formula, symmetry, case, experiment, method, result
CsYbBr3, Pnma, -, -, r2SCAN+rVV10, D_calc 5.06 g/cm3; energy relative to competing phases -30 meV/atom; cohesion energy 3.67 eV per atom
BeMn4S5, P3m1, -, -, r2SCAN, E_f -1.08 eV per atom
RaThBr6, R-3, -, -, HSE06, calculated smallest direct gap 5.02 eV
LiAuI4, P21/c, -, -, PBE, magnetic moment 0.00 μ_B/atom
Mg4Ir7As6, Im-3m, -, -, r2SCAN, calculated band-gap energy 0.00 eV
Fe4Co2B3, I4/mcm, -, -, r2SCAN, E_f -0.22 eV per atom
AgHg2InSe4, I-4, -, -, r2SCAN+rVV10, E_f -0.36 eV per atom
VWN2, R3m, -, -, r2SCAN, modulus of elasticity in shear 195 GPa; Young's modulus 478 GPa
TlTaN2, I-42d, -, -, r2SCAN+rVV10, V/N 18.6 Å^3/atom
Ba4Fe4O9, Fmmm, -, -, r2SCAN+U, magnetic moment 0.00 μ_B/atom
2H-WSeS, P63mc, -, "WSeS (alloy, P63/mmc): optical gap = 1.77 eV (1 layer, micro-photoluminescence peak)", HSE06, calculated smallest direct gap 2.09 eV
Rb3RhH4, I4/mmm, -, -, HSE06, calculated smallest direct gap 2.10 eV
half-Heusler TaCoSb, -, -, -, r2SCAN, V/N 17.4 Å^3/atom
Ti6Cu2Ag, Fmmm, NM calculation, -, r2SCAN+rVV10, E_f -0.07 eV per atom
La3Y3ScPd3, P63mc, -, -, PBE, D_calc 6.19 g/cm3; energy relative to competing phases 35 meV/atom; cohesion energy 4.57 eV per atom; N(E_F) 1.67 per eV per atom
antiperovskite Mn3CuN, -, (310) facet, -, r2SCAN, surface energy 1.74 J m-2
CsFeCrF7, P21, -, -, r2SCAN+rVV10, E_f -2.96 eV per atom
HfCrB4, Cmmm, -, -, PBE, magnetic moment 0.00 μ_B/atom
Mn2WMoO6, P1, -, -, r2SCAN+U, E_f -2.02 eV per atom
Cs2WO4, Pnma, -, -, HSEsol, calculated band-gap energy 6.35 eV
SrCaRh4B4, F222, -, -, r2SCAN, E_f -0.67 eV per atom
UBC, Cmcm, -, -, PBEsol with Hubbard-I f levels, calculated E_g in the Hubbard-I limit (zero or 4f-level-limited) 0.0 eV
Tl3GeTe3, P-1, NM calculation, -, r2SCAN+rVV10, modulus of elasticity in shear 5.7 GPa; Young's modulus 15.5 GPa
LiCoSeCl, P4/nmm, -, -, r2SCAN+rVV10, energy relative to competing phases 91 meV/atom; N(E_F) 0.35 per eV per atom
NaV2F7, Imma, -, -, r2SCAN+U+rVV10, current spin polarization along the optimal direction 0.0 %; largest altermagnetic splitting between spin-up and spin-down bands 0.00 eV; average altermagnetic spin splitting 0.000 eV; altermagnetic (AM) stabilisation energy ΔE = min(E_non-AM) − min(E_AM) -2.7 meV per magnetic atom
Lu3Ga3Al2O12, Ia-3d, -, -, HSE06, E_f -2.95 eV per atom
Mg2SiO4, Cmc21, -, -, r2SCAN, magnetic moment 0.00 μ_B/atom
K2CuNbS4, Fddd, -, -, r2SCAN+rVV10, E_f -1.23 eV per atom
BiAl2SbO6, R3, -, -, r2SCAN+rVV10, magnetic moment 0.00 μ_B/atom
KAsO2, Pbcm, -, -, r2SCAN+rVV10, magnetic moment 0.00 μ_B/atom
ZrNiAl, P-62m, -, -, r2SCAN, E_f -0.68 eV per atom
RbSbF6, R-3, -, -, G0W0@r2SCAN, lowest direct r2SCAN+G0W0 bandgap 10.55 eV; smallest vertical gap minus band gap by single-shot GW on r2SCAN orbitals 0.09 eV